First-principles data

CaCo7Si3 (P4/nmm) | r²SCAN | elastic shear modulus 68 GPa | Young modulus 163 GPa
Hf₂N₂Te (P3̄m1, no. 164) | GGA-PBEsol | formation energy from the elements -1.51 eV atom⁻¹
Gd3GaO6 (Cmc21) | an estimate of Ce³⁺'s light (r2SCAN+U ΔSCF and a learned potential's force constants) | estimated Ce³⁺ Stokes shift 0.46 eV | estimated FWHM of each of the two Ce³⁺ emission bands at 300 K 284 meV
Heusler LaAg₂In, neutral V_In | r²SCAN | vacancy-induced change in total magnetic moment 0.00 μ_B
Ta4SiTe4 (Pbam) | r²SCAN | V/N 27.9 A^3/atom [experiment: volume 25.67 Å³/atom (diffraction)]
Bi₃GaTa₁₁NbO₃₆ (101) (P1, no. 1) | r²SCAN | E_surf 0.89 J m-2
InAlGe₂Se₂ (R3m, no. 160) | r2SCAN+rVV10 | magnetic moment 0.00 μB/atom
W2C (P-31m), (11-21) surface | the study of adsorption in HSE06+D4 (starting from r2SCAN's structures) | H* adsorption energy ΔE_ads (hybrid DFT, HSE06+D4) -1.20 eV | Cl* adsorption energy ΔE_ads (hybrid DFT, HSE06+D4) -2.42 eV | E_ads(H) − E_ads(Cl) (HSE06+D4) 1.22 eV
SnV₂I₆ (R3m, no. 160) | r2SCAN+rVV10 | formation energy from the elements -0.72 eV atom⁻¹
Zr₈N₉ (P3̄m1, no. 164) | r²SCAN | density 6.84 g cm⁻³ | cohesive energy Ec 7.03 eV atom⁻¹ | density of states at the Fermi level 0.229 per eV per atom
TiTa₃Si₂ (130) (F222, no. 22) | r²SCAN | E_surf 2.70 J m-2
GaOBr (Pca21) | HSE06+D3 | magnetic moment 0.00 μB/atom
NaLiSr₄Co₁₆Al₁₂Si₄ (P4mm, no. 99) | r²SCAN | elongation of the equilibrium crystal habit 1 | degree of flatness of the equilibrium particle shape 6.87 | fraction of the Wulff shape covered by the predominant {hkl} family 78 % | Wulff-averaged surface energy 0.53 J m-2 | nanoparticle formation energy (size 5 nm) -0.340 eV atom⁻¹
Ca₁₄Ac₇P₆NI₂₈ (P3, no. 143) | HSE | theoretical band gap Eg 2.90 eV
Na₁₆Hg₃Te₈ (R3m, no. 160) | r2SCAN+rVV10 | elastic shear modulus 9 GPa | Young modulus 25 GPa
KBa3Hf2TaO10 (P4/mmm) | r2SCAN, with faces that a learned potential relaxed and DFT didn't | energy of formation of a 5 nm nanocrystal based on surface slabs optimised with an ML potential instead of DFT -3.238 eV atom⁻¹
kravtsovite (PdAg₂S) | r²SCAN | V/N 17.4 A^3/atom
KBa7Sc4Nb4O24 (P-43m) | r²SCAN | formation energy from the elements -3.31 eV atom⁻¹
CsPb3O6 (Cmcm), (001) surface | r²SCAN | E_surf 0.21 J m-2
SnI2 (P-3m1), interstitial H | the study of a defect (r2SCAN+rVV10, against HSE06's band edges) | defect formation energy at mid-gap under the most favorable growth conditions 1.76 eV | ΔE_form(H_i, q = +1) at the VBM 0.95 eV
Ti₂ZnSb₃ (P4̄m2, no. 115) | r²SCAN | elastic shear modulus 60 GPa | Young modulus 148 GPa
CuGa₃O₅ (P6̄m2, no. 187) | r2SCAN+U+rVV10 | formation energy from the elements -1.86 eV atom⁻¹
Y₃Au₃Sb₄ (I4̄3d, no. 220) | r²SCAN | density 9.19 g cm⁻³ | signed distance to the hull of all other phases (positive above) -44 meV/atom | cohesive energy Ec 4.21 eV atom⁻¹ [experiment: density 9.35 g/cm³ (directly measured density)]
tetragonal LiMnO₂ | r2SCANh | formation energy from the elements -2.20 eV atom⁻¹ [experiment: formation enthalpy -836.3 kJ/mol]
AcSi₂ (112) (I4₁/amd, no. 141) | r2SCAN+rVV10 | E_surf 0.90 J m-2
CaY₃CuAu₃Si₄ (C2/m, no. 12) | r²SCAN | density 7.27 g cm⁻³ | signed distance to the hull of all other phases (positive above) 16 meV/atom | cohesive energy Ec 4.76 eV atom⁻¹ | density of states at the Fermi level 0.24 per eV per atom
CrMoO6 (P21/m) | r2SCAN+U+rVV10 | theoretical band gap Eg 1.78 eV
SrLa₆ThZr₆N₁₄ (31̄2̄4) (R3̄, no. 148) | r²SCAN | E_surf 0.90 J m-2
Ru₄ZnSi₃ (P4/mmm, no. 123) | r²SCAN | r2SCAN-calculated adsorption energy E_ads for CO -2.14 eV
TbCuS₂ (P2₁/c, no. 14) | r2SCAN+rVV10 | V/N 18.4 A^3/atom [experiment: volume 18.56 Å³/atom (diffraction)]
Sb7Te (P3m1) | r2SCAN+rVV10 | bulk modulus B 22 GPa
CoAlHfTe₃ (P3̄m1, no. 164) | r2SCAN+rVV10 | formation energy from the elements -0.55 eV atom⁻¹